Relaxed structures from a DFT study of Se on O's site in PbZrO3 (Pbam)

They can include metastable forms and reference structures, such as a clean host or a free molecule. Learned potentials proposed many of the starting structures, and made any amorphous part.

A periodic cell (O47Pb16SeZr16, charge -3, net moment 1 μB), relaxed in HSE06 with forces of up to 0.12 eV/Å left:
80
Lattice="-5.9157 0 8.2202 5.9157 0 8.2202 0 11.8259 0" pbc="T T T"
O 0.322 2.759 1.843
O -0.366 9.17 1.859
Se 0.018 6.052 2.075
Zr 1.436 10.314 2.074
O 0.017 0.054 2.318
Pb -1.819 4.497 3.949
Pb 1.128 1.269 4.045
Pb 1.789 7.389 4.034
Pb -1.581 10.152 4.007
O -1.268 1.777 4.11
O 1.747 3.991 4.101
O -1.337 7.748 4.147
O 1.482 10.159 4.131
O 2.973 5.899 5.772
O -2.88 5.883 5.897
O -2.97 0.008 6.025
O 0.158 0.167 5.964
Zr -1.521 1.43 6.132
Zr 1.439 4.377 6.139
O 0.061 5.917 6.064
Zr -1.413 7.369 6.11
O -3.056 8.82 6.093
Zr 1.497 10.367 6.147
Zr 4.376 1.481 6.166
Zr -4.392 10.396 6.216
O 2.994 11.803 6.167
O 3.155 3.091 6.282
O 2.799 8.76 6.342
O 0.078 2.929 6.397
O -2.79 3.025 6.412
O -0.059 8.929 6.581
Pb 1.623 7.428 7.937
Pb -1.637 4.358 7.988
Pb 1.212 1.372 8.127
Pb -4.757 1.458 8.142
Pb 4.623 10.347 8.147
O -1.153 1.149 8.211
O 4.704 1.311 8.232
O 1.766 4.627 8.204
Pb 4.235 4.601 8.248
O -3.99 4.727 8.215
O 3.999 7.02 8.169
O -1.795 7.167 8.229
Pb -4.181 7.333 8.237
O -4.611 10.589 8.234
O 1.099 10.811 8.245
Pb -1.119 10.222 8.298
O 2.749 9.024 9.241
O -2.571 3.019 9.923
O -0.125 8.927 10.057
O 0.31 2.704 10.191
O 3.252 3.197 10.233
Zr 1.419 4.459 10.241
O -3.265 8.613 10.15
Zr -1.483 1.322 10.256
Zr 4.383 1.493 10.271
Zr -4.165 4.159 10.275
O -0.034 5.856 10.332
Zr -1.421 7.318 10.285
Zr 3.947 7.764 10.319
Zr 1.593 10.306 10.341
O 2.869 0.138 10.351
O -2.986 11.799 10.374
O 2.865 5.954 10.615
O -0.037 11.716 10.605
O -2.834 5.826 10.743
Pb 1.129 1.619 12.231
O -1.311 1.704 12.327
O -1.531 7.736 12.342
O 1.589 4.111 12.351
Pb 1.619 7.677 12.364
O 1.078 10.08 12.405
Pb -1.207 10.375 12.378
Pb -1.736 4.473 12.504
O -0.016 0.002 14.215
Zr 1.46 4.455 14.389
Zr -1.408 7.386 14.407
O -0.104 5.771 14.501
O 0.217 2.821 14.572
O -0.194 8.984 14.727

A periodic cell (O47Pb16SeZr16, charge -4), relaxed in HSE06 with forces of up to 0.14 eV/Å left:
80
Lattice="-5.9157 0 8.2202 5.9157 0 8.2202 0 11.8259 0" pbc="T T T"
O 0.305 2.784 1.845
O -0.348 9.182 1.897
Se 0.015 6.089 2.078
Zr 1.431 10.312 2.07
O 0.043 0.081 2.274
Pb -1.822 4.503 3.931
Pb 1.135 1.258 4.027
Pb -1.564 10.165 3.96
O -1.264 1.74 4.105
O 1.741 3.997 4.097
Pb 1.82 7.391 4.06
O 1.633 10.248 4.122
O -1.387 7.757 4.156
O 2.964 5.908 5.758
O -2.851 5.848 5.927
O -2.964 0.002 6.033
O 0.224 0.229 6.008
Zr -1.513 1.424 6.126
Zr 1.429 4.379 6.144
O 0.07 5.94 6.061
Zr -1.428 7.389 6.112
Zr 1.485 10.362 6.127
Zr 4.385 1.479 6.178
O 3.143 3.079 6.249
O -3.062 8.806 6.157
Zr -4.381 10.383 6.215
O 3.017 11.79 6.231
O 2.797 8.761 6.333
O -2.805 2.999 6.414
O 0.034 2.972 6.36
O -0.032 8.916 6.608
Pb -1.648 4.356 7.946
Pb 1.633 7.432 7.922
Pb 1.254 1.32 8.113
Pb 4.606 10.34 8.149
O -1.135 1.159 8.205
O 4.714 1.326 8.232
Pb -4.755 1.437 8.154
O 1.727 4.606 8.2
O -4.004 4.714 8.216
O 4.008 7.03 8.152
O -1.789 7.149 8.237
Pb -4.17 7.371 8.231
O -4.6 10.587 8.234
O 1.102 10.81 8.248
Pb 4.249 4.67 8.272
Pb -1.115 10.214 8.328
O 2.752 9.033 9.217
O -2.581 3.013 9.937
O -3.264 8.613 10.126
O -0.141 8.924 10.071
Zr -1.471 1.329 10.245
O 0.296 2.706 10.225
Zr 1.414 4.448 10.23
O 2.848 0.178 10.301
Zr 4.37 1.5 10.264
O 3.221 3.169 10.264
Zr -4.167 4.162 10.266
Zr -1.431 7.313 10.279
O -2.967 11.808 10.326
O -0.016 5.877 10.36
Zr 3.89 7.788 10.352
Zr 1.628 10.278 10.376
O 2.898 5.885 10.559
O -0.027 11.71 10.617
O -2.839 5.824 10.741
Pb 1.135 1.624 12.219
O -1.323 1.675 12.332
Pb 1.539 7.645 12.294
O -1.603 7.749 12.334
O 1.586 4.132 12.357
O 1.065 10.042 12.426
Pb -1.228 10.394 12.365
Pb -1.762 4.431 12.521
O -0.009 -0.001 14.217
Zr 1.454 4.45 14.386
Zr -1.377 7.383 14.385
O 0.223 2.811 14.555
O -0.151 5.713 14.563
O -0.207 8.989 14.767

A periodic cell (O47Pb16SeZr16, charge +1, net moment 1 μB), relaxed in HSE06 with forces of up to 0.14 eV/Å left:
80
Lattice="-5.9157 0 8.2202 5.9157 0 8.2202 0 11.8259 0" pbc="T T T"
O -0.215 9.009 1.827
O 0.416 2.627 1.881
O -0.073 11.771 2.417
Se -0.201 5.698 2.661
Pb 1.219 1.386 4.057
O -1.324 1.851 4.104
O 1.878 3.899 4.122
Pb 1.871 7.408 4.123
O -1.873 7.884 4.119
O 1.334 10.068 4.115
Pb -1.944 4.151 4.242
Pb -1.149 10.431 4.155
O -0.01 -0.001 5.782
O -2.963 5.9 5.821
O 2.968 5.909 5.808
O -0.001 5.894 6.045
O -2.923 11.802 6.042
Zr 4.379 1.479 6.14
Zr 1.474 4.41 6.106
Zr -1.441 7.369 6.105
Zr -4.35 10.35 6.143
O 2.977 11.811 6.061
Zr -1.49 1.421 6.194
Zr 1.545 10.365 6.178
O -2.719 3.109 6.259
O 0.173 2.854 6.375
O 2.775 8.746 6.385
O -0.191 8.982 6.377
O 3.153 3.06 6.455
O -3.165 8.722 6.492
Pb -4.703 1.409 8.132
Pb -1.568 4.476 8.073
Pb 4.733 10.366 8.149
O -1.139 1.158 8.213
O 4.777 1.204 8.219
Pb 1.262 1.576 8.191
Pb 4.176 4.432 8.234
O -4.075 4.643 8.228
O 1.77 4.69 8.198
O -1.774 7.055 8.196
O 4.11 7.083 8.227
Pb 1.674 7.394 8.152
Pb -1.204 10.202 8.2
O -4.732 10.678 8.216
O 1.105 10.755 8.199
Pb -4.129 7.445 8.261
O 2.745 8.97 9.772
O -2.464 3.138 9.985
O -3.143 8.735 10.05
O -0.15 8.935 10.004
O 0.343 2.715 10.112
O 3.275 3.214 10.131
Zr -4.141 4.141 10.245
Zr 1.431 4.484 10.244
Zr -1.48 1.379 10.263
Zr 4.415 1.473 10.26
O -0.161 5.752 10.316
Zr -1.423 7.355 10.274
Zr 4.17 7.696 10.254
Zr -4.402 10.347 10.285
Zr 1.478 10.458 10.266
O -3.047 0.076 10.379
O 2.88 0.13 10.372
O 2.642 6.198 10.51
O -2.99 5.907 10.654
O -0.066 11.77 10.697
Pb 1.135 1.552 12.297
O -1.336 1.815 12.326
O 1.647 4.157 12.326
O -1.566 7.673 12.333
O 1.364 9.995 12.317
Pb -1.684 4.481 12.372
Pb -1.12 10.296 12.438
Pb 1.697 7.301 12.455
O -0.001 11.797 14.062
O 0.006 5.904 14.331
Zr 1.408 4.44 14.45
Zr -1.428 7.38 14.424
O 0.2 2.819 14.547
O -0.186 9.004 14.578

A periodic cell (O47Pb16SeZr16, charge +6), relaxed in DD-RSH-CAM with forces of up to 0.14 eV/Å left:
80
Lattice="-5.9157 0 8.2202 5.9157 0 8.2202 0 11.8259 0" pbc="T T T"
O -0.107 8.931 1.962
Zr -1.45 1.296 2.11
O -0.058 3.163 2.116
Se -1.312 4.445 2.22
O 0.014 11.807 2.414
Pb 1.83 7.603 3.909
O -1.672 7.511 4.05
O -1.487 1.777 4.129
O 1.729 4.326 4.055
O 1.372 10.042 4.1
Pb -0.992 10.285 4.089
Pb 1.266 1.432 4.355
Pb -1.948 4.371 4.768
O -0.032 11.763 5.77
O -3.063 5.891 5.891
O 2.85 0.133 5.998
Zr 1.375 4.455 6.048
O -0.353 5.583 6.002
O 0.284 2.718 6.124
Zr -1.436 7.434 6.12
Zr -4.325 10.373 6.123
O -3.081 0.14 6.242
Zr -1.494 1.379 6.159
Zr 4.404 1.429 6.18
O 3.223 3.179 6.154
O -3.097 8.718 6.161
Zr 1.574 10.398 6.172
O 2.813 5.968 6.289
O -0.057 8.859 6.307
O -2.634 3.204 6.362
O 2.857 8.812 6.366
Pb 4.111 4.712 7.649
Pb -4.665 1.36 7.958
Pb 1.757 7.548 7.977
Pb 4.836 10.36 8.014
O 4.779 1.246 8.239
O -1.07 1.397 8.206
Pb 1.247 1.78 8.215
O 1.428 4.338 8.193
Pb -1.393 4.542 8.208
O -4.424 4.604 8.241
O -1.721 7.165 8.179
O 4.273 7.229 8.205
O 1.201 10.51 8.199
O -4.704 10.595 8.206
Pb -1.094 10.222 8.306
Pb -4.065 7.396 8.363
O -2.567 3.155 10.139
O 3.396 3.283 10.143
O -3.129 8.754 10.129
O 2.722 8.787 10.093
O -0.205 8.982 10.105
Zr -1.453 1.382 10.24
Zr -4.109 4.292 10.219
Zr 4.278 7.678 10.199
Zr -4.319 10.415 10.244
O -2.921 0.02 10.302
O 2.907 0.106 10.34
O 0.389 2.747 10.269
Zr 1.391 4.533 10.275
O -0.12 5.802 10.298
O -3.223 6.082 10.271
Zr -1.39 7.391 10.273
Zr 1.545 10.471 10.255
O 3.104 5.769 10.356
O -0.065 11.726 10.514
Pb 1.238 1.7 12.29
O -1.291 1.753 12.323
O 1.726 4.133 12.349
O -1.754 7.559 12.303
O 1.331 10.088 12.314
Pb -1.066 10.386 12.277
Pb -1.678 4.149 12.381
Pb 1.826 7.584 12.502
O -0.264 5.736 14.322
Zr -1.424 7.489 14.33
O -0.087 11.714 14.259
O 0.254 2.741 14.455
Zr 1.297 4.484 14.482
O -0.085 8.941 14.467

A periodic cell (O47Pb16SeZr16, charge +5, net moment 1 μB), relaxed in DD-RSH-CAM:
80
Lattice="-5.9157 0 8.2202 5.9157 0 8.2202 0 11.8259 0" pbc="T T T"
O -0.076 8.899 1.915
O -0.028 3.129 1.991
Zr -1.489 1.263 2.072
Se -1.239 4.391 2.069
O 0.043 0.03 2.301
O 1.338 4.566 4.008
Pb 1.877 7.433 4.006
O -1.334 1.655 4.113
O -1.635 7.528 4.099
O 1.325 10.121 4.123
Pb 1.072 1.386 4.269
Pb -1.021 10.281 4.267
Pb -1.502 4.335 4.862
O 0.037 0.034 5.838
O 2.962 0.015 6.019
Zr 1.517 4.432 6.024
O -3.022 5.927 5.955
Zr 4.366 1.42 6.134
O 0.039 2.939 6.135
Zr -4.344 10.345 6.115
Zr -1.576 1.398 6.186
O -2.887 3.022 6.244
O 3.058 3.078 6.181
O -0.163 5.803 6.2
O 2.867 5.99 6.224
Zr -1.408 7.457 6.172
O -3.142 8.681 6.193
Zr 1.604 10.379 6.194
O -2.886 11.74 6.211
Zr -4.414 4.423 6.29
O -0.185 9.046 6.254
O 2.807 8.754 6.351
Pb 4.429 4.508 7.489
Pb -4.804 1.289 7.954
Pb 1.876 7.329 7.964
Pb 4.85 10.239 8.12
O -1.103 1.255 8.221
O 4.684 1.313 8.239
Pb 1.206 1.685 8.236
O 1.318 4.468 8.208
Pb -1.067 4.684 8.25
O -1.682 7.205 8.225
O 4.264 7.284 8.228
Pb -1.15 10.341 8.219
O -4.691 10.58 8.229
O 1.159 10.6 8.215
O -4.506 4.726 8.315
Pb -4.073 7.346 8.356
O 2.81 8.87 10.125
O 0.399 2.733 10.199
O -2.563 3.13 10.236
O 3.363 3.291 10.219
O -3.07 8.78 10.17
O -0.212 9.062 10.209
O 2.807 0.172 10.329
Zr -1.497 1.385 10.262
Zr -4.039 4.336 10.266
Zr 1.471 4.554 10.293
O -0.181 5.752 10.275
O -3.174 6.13 10.342
Zr -1.398 7.451 10.282
Zr 4.276 7.663 10.252
Zr -4.334 10.362 10.283
Zr 1.52 10.422 10.254
O 3.012 5.886 10.373
O -2.883 11.792 10.371
O -0.013 11.811 10.6
Pb 1.201 1.524 12.165
Pb -1.11 10.309 12.159
O -1.177 1.781 12.336
Pb -1.126 4.263 12.304
O 1.248 4.283 12.348
O -1.698 7.562 12.33
O 1.3 10.168 12.332
Pb 1.873 7.391 12.581
O -0.138 5.842 14.334
O 0.116 0.139 14.35
Zr -1.386 7.474 14.366
O -0.147 9.031 14.526
O -0.029 3.029 14.596

A periodic cell (O47Pb16SeZr16, charge +4), relaxed in DD-RSH-CAM with forces of up to 0.12 eV/Å left:
80
Lattice="-5.9157 0 8.2202 5.9157 0 8.2202 0 11.8259 0" pbc="T T T"
O -0.309 9.125 1.879
O 0.239 2.813 2.025
O -0.023 0.019 2.418
Se 0.24 6.406 3.635
Pb -1.221 10.355 3.823
Pb 1.077 1.524 3.99
O -1.376 1.778 4.111
Pb -1.913 4.15 4.052
O 1.83 4.115 4.087
O -1.147 7.423 4.073
Pb 2.154 8.061 4.066
O 1.24 10.014 4.086
O -2.986 5.949 5.835
O -0.076 11.792 5.842
O 2.707 8.745 6.036
O -3.032 8.761 5.979
O 2.886 0.01 6.061
O -3.122 0.099 6.079
Zr -1.581 1.354 6.138
Zr 4.313 1.389 6.144
Zr 1.466 4.476 6.092
O 2.873 6.033 6.106
Zr -4.337 10.28 6.086
Zr -4.46 4.435 6.197
Zr 1.419 10.48 6.199
O -2.761 3.105 6.327
O 3.234 3.176 6.276
Zr -1.534 7.372 6.274
O 0.122 2.946 6.404
O -0.007 5.91 6.518
O -0.087 8.833 6.536
Pb 1.517 7.336 7.728
Pb -1.411 4.159 7.943
Pb -4.761 1.434 7.958
Pb 4.766 10.17 8.034
O -1.196 1.329 8.178
O 4.696 1.385 8.193
Pb 1.143 1.661 8.208
Pb 4.094 4.259 8.206
O 1.796 4.483 8.205
O -4.395 4.71 8.226
O 4.31 7.388 8.168
O -4.754 10.572 8.156
O 1.197 10.576 8.226
O -1.881 7.342 8.259
Pb -1.137 10.11 8.303
Pb -4.175 7.171 8.583
O 0.21 2.83 10.04
O -2.645 3.07 10.022
Zr 4.173 7.576 10.121
O -0.214 8.941 10.058
Zr -1.51 1.356 10.228
Zr 4.368 1.453 10.23
O 3.198 3.116 10.151
Zr -4.182 4.176 10.193
Zr 1.438 4.437 10.244
Zr -4.435 10.463 10.167
O -3.059 0.076 10.318
Zr -1.361 7.278 10.255
O -3.199 8.802 10.32
Zr 1.51 10.43 10.271
O 0.035 5.9 10.354
O -3.179 6.046 10.353
O 2.766 8.828 10.432
O 2.999 11.796 10.393
O -0.061 11.782 10.524
O 3.029 5.943 10.561
O -1.36 1.789 12.302
O 1.674 4.146 12.305
O -1.676 7.6 12.296
O 1.194 10.188 12.316
Pb 1.116 1.519 12.431
Pb 1.651 7.207 12.416
Pb -1.077 10.357 12.376
Pb -1.685 4.16 12.467
O -0.063 0.016 14.135
O 0.035 5.911 14.122
O 0.225 2.795 14.415
Zr -1.366 7.289 14.382
O -0.198 9.003 14.433

A periodic cell (O47Pb16SeZr16, charge +3, net moment 1 μB), relaxed in DD-RSH-CAM with forces of up to 0.12 eV/Å left:
80
Lattice="-5.9157 0 8.2202 5.9157 0 8.2202 0 11.8259 0" pbc="T T T"
O -0.23 9.045 2
O 0.232 2.819 2.058
O -0.024 0.002 2.411
Se -0.017 5.956 3.756
Pb 1.1 1.482 3.897
Pb -1.096 10.345 3.906
O 1.732 4.34 4.048
O -1.311 7.231 4.021
O -1.361 1.724 4.11
Pb -2.018 3.948 4.097
Pb 2.002 7.902 4.074
O 1.293 10.118 4.102
O -0.037 11.81 5.869
O -2.976 5.945 6.03
O -3.071 8.724 5.957
O -3.035 0.042 6.127
Zr 4.314 1.442 6.144
O 3.135 3.129 6.09
Zr 1.477 4.457 6.118
Zr -4.328 10.316 6.089
O 2.972 11.816 6.078
Zr -1.529 1.339 6.158
O 2.809 8.805 6.199
Zr 1.521 10.469 6.177
O -2.828 3.079 6.25
O 2.88 6.035 6.265
Zr -1.48 7.365 6.256
O 0.034 3.01 6.368
O -0.061 8.844 6.412
O -0.003 5.923 6.682
Pb -4.785 1.393 7.841
Pb 1.527 7.415 7.792
Pb -1.417 4.25 7.875
Pb 4.78 10.103 8.021
O -1.225 1.386 8.19
O 4.665 1.413 8.189
O 1.763 4.26 8.194
O -4.461 4.698 8.227
O -1.811 7.531 8.233
O 4.5 7.511 8.181
Pb -1.13 10.108 8.248
O -4.721 10.48 8.162
O 1.188 10.514 8.211
Pb 1.162 1.729 8.287
Pb 4.053 4.374 8.405
Pb -4.125 7.225 8.496
O 0.196 2.864 10.073
O 3.1 5.828 10.122
Zr 4.18 7.568 10.145
O -0.253 9.053 10.149
Zr -1.536 1.364 10.215
Zr 4.379 1.411 10.197
O -2.659 3.09 10.218
O 3.16 3.06 10.222
Zr -4.216 4.214 10.171
O 0.003 5.929 10.178
O -3.107 6.064 10.226
Zr -4.394 10.4 10.185
Zr 1.518 10.419 10.246
O -3.05 0.071 10.334
Zr 1.388 4.499 10.251
Zr -1.394 7.321 10.264
O -3.15 8.817 10.281
O 2.772 8.833 10.301
O 2.972 11.82 10.35
O 0.026 0.077 10.476
Pb 1.071 1.378 12.299
O -1.295 1.764 12.299
O 1.607 4.36 12.296
O -1.584 7.622 12.3
Pb -1.113 10.173 12.296
O 1.213 10.296 12.306
Pb -1.692 4.096 12.389
Pb 1.6 7.227 12.711
O 0.104 6.029 14.151
O 0.072 0.131 14.257
O -0.185 9.048 14.343
O 0.134 2.874 14.434
Zr 1.395 4.42 14.436
Zr -1.418 7.323 14.382

A periodic cell (O47Pb16SeZr16, charge +2), relaxed in DD-RSH-CAM with forces of up to 0.12 eV/Å left:
80
Lattice="-5.9157 0 8.2202 5.9157 0 8.2202 0 11.8259 0" pbc="T T T"
O 0.194 2.877 1.88
O -0.436 9.172 1.89
O 0.077 0.044 2.382
Se 0.357 6.303 3.131
Pb -1.206 10.348 4.008
O -1.317 1.746 4.12
O 1.897 3.917 4.139
Pb 2.104 7.844 4.128
O 1.276 9.895 4.084
Pb 1.112 1.507 4.184
Pb -1.907 4.331 4.176
O -1.951 7.88 4.158
O 2.923 5.956 5.772
O 0.016 11.808 5.813
O -2.904 5.837 5.952
O 2.654 8.658 6.038
O 2.918 11.824 6.044
Zr 1.449 4.478 6.122
Zr -1.465 7.383 6.124
O -2.972 11.819 6.082
Zr -1.553 1.415 6.185
Zr 4.33 1.428 6.168
Zr -4.394 10.402 6.173
Zr 1.455 10.429 6.196
O 0.215 2.844 6.339
O 0.012 5.941 6.292
O -2.769 3.045 6.357
O 3.22 3.124 6.414
O -3.272 8.685 6.373
O -0.215 8.969 6.37
Pb -1.726 4.371 8.104
Pb 1.541 7.262 8.066
O -1.12 1.177 8.208
O 4.744 1.234 8.22
Pb -4.779 1.607 8.161
Pb 1.165 1.676 8.223
O -4.185 4.633 8.237
O 1.823 4.719 8.18
O -1.794 7.331 8.214
O 4.076 7.309 8.199
Pb -1.202 10.149 8.239
Pb 4.731 10.303 8.17
O -4.752 10.483 8.232
O 1.189 10.535 8.21
Pb 4.128 4.306 8.335
Pb -4.132 7.494 8.259
O -2.75 2.893 9.915
O 0.189 2.895 10.016
O 3.122 3.015 10.036
O -0.303 9.078 10.131
O 0.235 6.071 10.182
Zr -1.36 7.276 10.226
O 2.503 8.656 10.152
Zr -1.476 1.371 10.265
Zr 4.394 1.44 10.292
Zr -4.176 4.202 10.274
Zr 1.465 4.465 10.28
Zr 4.149 7.597 10.252
O -3.268 8.637 10.258
Zr -4.41 10.437 10.253
Zr 1.512 10.436 10.251
O -2.643 5.665 10.417
O -2.875 11.717 10.378
O 3.076 11.708 10.363
O 3.205 5.759 10.474
O 0.055 0.009 10.625
O -1.306 1.772 12.331
O 1.644 4.178 12.326
O -1.67 7.644 12.288
O 1.325 10.021 12.342
Pb -1.09 10.305 12.261
Pb 1.088 1.586 12.485
Pb -1.745 4.402 12.527
Pb 1.688 7.635 12.49
O 0.006 0.011 14.111
O -0.029 5.902 14.338
Zr 1.418 4.491 14.425
Zr -1.408 7.35 14.445
O 0.234 2.796 14.512
O -0.235 8.988 14.503

A periodic cell (O47Pb16SeZr16, charge +1, net moment 1 μB), relaxed in DD-RSH-CAM with forces of up to 0.11 eV/Å left:
80
Lattice="-5.9157 0 8.2202 5.9157 0 8.2202 0 11.8259 0" pbc="T T T"
O 0.243 2.803 1.863
O -0.431 9.176 1.911
O 0.071 0.035 2.385
Se 0.213 6.129 2.703
Pb -1.159 10.375 4.048
O -1.292 1.739 4.123
O 1.884 3.961 4.136
Pb -1.901 4.393 4.108
O -1.891 7.878 4.14
O 1.306 9.984 4.108
Pb 1.1 1.456 4.184
Pb 1.96 7.721 4.218
O 0.025 11.824 5.819
O -2.933 5.878 5.877
O 2.982 5.907 5.863
O 2.932 0.009 6.068
Zr 1.437 4.479 6.126
O 0.018 5.943 6.094
Zr -1.455 7.388 6.127
O -2.957 11.82 6.081
Zr -1.547 1.433 6.186
Zr 4.347 1.435 6.162
O 2.696 8.703 6.221
Zr -4.376 10.391 6.162
Zr 1.494 10.425 6.199
O 0.216 2.838 6.352
O -2.765 3.048 6.375
O 3.213 3.111 6.429
O -3.226 8.711 6.368
O -0.193 8.973 6.355
Pb -4.769 1.546 8.15
Pb -1.723 4.365 8.14
Pb 1.613 7.411 8.076
O -1.101 1.143 8.205
O 4.738 1.235 8.224
Pb 1.173 1.688 8.221
O -4.118 4.638 8.227
O 1.776 4.677 8.195
O -1.77 7.254 8.206
O 4.058 7.292 8.218
Pb -1.202 10.178 8.238
Pb 4.759 10.335 8.152
O -4.749 10.51 8.231
O 1.163 10.543 8.223
Pb 4.095 4.325 8.294
Pb -4.138 7.472 8.267
O -2.705 2.876 9.844
O 0.192 2.869 10.03
O 3.162 3.065 10.078
O 2.459 8.677 10.084
O -3.272 8.632 10.177
O -0.342 9.09 10.153
Zr -1.466 1.354 10.274
Zr 4.406 1.454 10.292
Zr -4.155 4.138 10.27
Zr 1.423 4.497 10.287
O 0.159 6.054 10.276
Zr -1.415 7.293 10.259
Zr 4.126 7.645 10.252
Zr -4.394 10.391 10.269
Zr 1.51 10.464 10.269
O -2.872 11.701 10.365
O 3.059 11.743 10.37
O -2.655 5.645 10.468
O 0.06 0.019 10.631
O 3.042 5.856 10.553
O -1.304 1.784 12.332
O 1.594 4.154 12.334
O -1.647 7.657 12.329
O 1.315 10.021 12.341
Pb -1.098 10.226 12.26
Pb 1.088 1.61 12.47
Pb -1.737 4.451 12.53
Pb 1.713 7.54 12.492
O 0.022 0.027 14.145
Zr 1.435 4.481 14.423
O -0.005 5.917 14.35
Zr -1.406 7.367 14.444
O 0.228 2.811 14.532
O -0.216 9.001 14.526

A periodic cell (O47Pb16SeZr16), relaxed in DD-RSH-CAM:
80
Lattice="-5.9157 0 8.2202 5.9157 0 8.2202 0 11.8259 0" pbc="T T T"
O 0.361 2.681 1.945
O -0.355 9.137 1.946
Se 0.003 5.909 2.143
O 0.001 11.823 2.411
Pb -1.816 4.433 3.963
Pb 1.817 7.381 3.96
Pb 1.104 1.406 4.106
O -1.274 1.752 4.123
O 1.797 4.007 4.128
O -1.794 7.815 4.128
O 1.279 10.071 4.123
Pb -1.1 10.413 4.102
O 0.002 11.824 5.849
O -2.998 5.949 5.859
O 3.003 5.872 5.858
O 0.003 5.911 6.024
O -2.952 0 6.123
Zr 4.344 1.46 6.126
Zr 1.43 4.435 6.123
Zr -1.425 7.385 6.123
Zr -4.341 10.363 6.126
O 2.957 11.82 6.123
Zr -1.542 1.447 6.153
Zr 1.545 10.374 6.153
O 0.177 2.849 6.382
O -2.781 3.05 6.373
O 3.142 3.068 6.359
O -3.142 8.751 6.359
O 2.785 8.773 6.378
O -0.173 8.973 6.383
Pb -4.777 1.422 7.963
Pb -1.682 4.321 8.043
Pb 1.686 7.503 8.046
Pb 4.778 10.403 7.959
O -1.136 1.22 8.211
O 4.695 1.354 8.238
Pb 1.166 1.585 8.185
Pb 4.142 4.372 8.186
O -3.994 4.618 8.225
O 1.778 4.651 8.211
O -1.774 7.172 8.211
O 3.998 7.198 8.225
Pb -4.138 7.457 8.185
Pb -1.163 10.236 8.186
O -4.691 10.465 8.237
O 1.139 10.604 8.211
O -2.496 3.053 9.983
O 2.504 8.773 9.979
O 0.349 2.747 10.164
O 3.284 3.208 10.195
O -3.279 8.614 10.193
O -0.343 9.075 10.163
Zr -1.518 1.314 10.269
Zr 4.434 1.478 10.265
Zr -4.155 4.09 10.263
Zr 1.429 4.516 10.255
O -0.001 5.909 10.322
Zr -1.425 7.308 10.256
Zr 4.158 7.73 10.264
Zr -4.43 10.343 10.265
Zr 1.52 10.508 10.269
O 2.961 0.063 10.37
O -2.959 11.76 10.368
O 0.002 -0.001 10.515
O -2.825 5.825 10.731
O 2.827 5.998 10.729
Pb 1.117 1.736 12.194
Pb -1.112 10.086 12.199
O -1.265 1.697 12.327
O 1.268 10.125 12.326
O 1.543 4.136 12.35
O -1.538 7.687 12.35
Pb -1.747 4.51 12.46
Pb 1.752 7.312 12.466
Zr 1.44 4.448 14.421
O 0.002 5.911 14.39
Zr -1.438 7.373 14.421
O 0.001 11.823 14.449
O 0.184 2.838 14.561
O -0.183 8.985 14.559

A periodic cell (O47Pb16SeZr16, charge -1, net moment 1 μB), relaxed in DD-RSH-CAM with forces of up to 0.11 eV/Å left:
80
Lattice="-5.9157 0 8.2202 5.9157 0 8.2202 0 11.8259 0" pbc="T T T"
O -0.274 9.075 1.826
O 0.393 2.644 1.872
Se -0.129 5.807 2.216
O -0.035 11.797 2.399
Pb 1.864 7.358 4
Pb 1.108 1.363 4.059
O -1.282 1.781 4.088
O 1.858 4 4.109
O -1.834 7.776 4.132
O 1.27 10.06 4.109
Pb -1.125 10.433 4.213
Pb -1.574 4.291 4.255
O -0.022 0 5.771
O -2.971 5.909 5.86
O 2.959 5.889 5.916
O 2.967 11.786 6.044
Zr 4.345 1.433 6.15
Zr 1.4 4.417 6.062
O 0.048 6.014 6.132
Zr -1.439 7.382 6.148
O -2.886 11.753 6.062
Zr -1.536 1.462 6.195
O -2.852 2.993 6.195
Zr -4.451 4.41 6.21
Zr 4.453 7.321 6.21
Zr 1.548 10.336 6.177
Zr -4.345 10.377 6.158
O 2.787 8.783 6.265
O -0.271 9.05 6.332
O 3.082 3.001 6.416
O -3.224 8.689 6.355
O 0.168 2.812 6.476
Pb -4.793 1.472 8.098
Pb 4.103 4.352 8.121
Pb 4.74 10.267 8.139
O -1.216 1.163 8.224
O 4.737 1.203 8.223
Pb 1.242 1.657 8.231
O -3.973 4.581 8.235
O 1.724 4.695 8.181
O -1.784 7.122 8.209
Pb 1.7 7.236 8.195
O 4.05 7.261 8.208
Pb -1.169 10.228 8.195
O -4.73 10.568 8.213
O 1.079 10.673 8.196
Pb -1.49 4.516 8.297
Pb -4.156 7.347 8.316
O 2.723 9.015 9.862
O 3.188 3.109 9.982
O 0.319 2.757 10.074
O -2.431 3.143 10.101
O -0.213 8.997 10.066
Zr -1.512 1.333 10.248
O -0.169 5.731 10.175
O -3.216 8.663 10.156
Zr 4.371 1.443 10.262
Zr -4.159 4.138 10.259
Zr 1.528 4.484 10.34
Zr -1.395 7.346 10.285
Zr 4.133 7.723 10.301
Zr -4.427 10.339 10.283
Zr 1.453 10.468 10.277
O -3.032 0.024 10.384
O 2.884 0.104 10.388
O 2.576 6.255 10.394
O -2.914 5.893 10.587
O -0.032 0.029 10.651
Pb 1.088 1.63 12.265
O -1.284 1.837 12.344
O 1.216 4.218 12.349
Pb -1.605 4.363 12.319
O -1.536 7.623 12.329
O 1.292 10.051 12.329
Pb -1.1 10.169 12.503
Pb 1.715 7.328 12.628
O 0.009 0.003 14.135
O 0.055 5.958 14.445
O -0.238 9.026 14.497
O 0.125 2.861 14.661
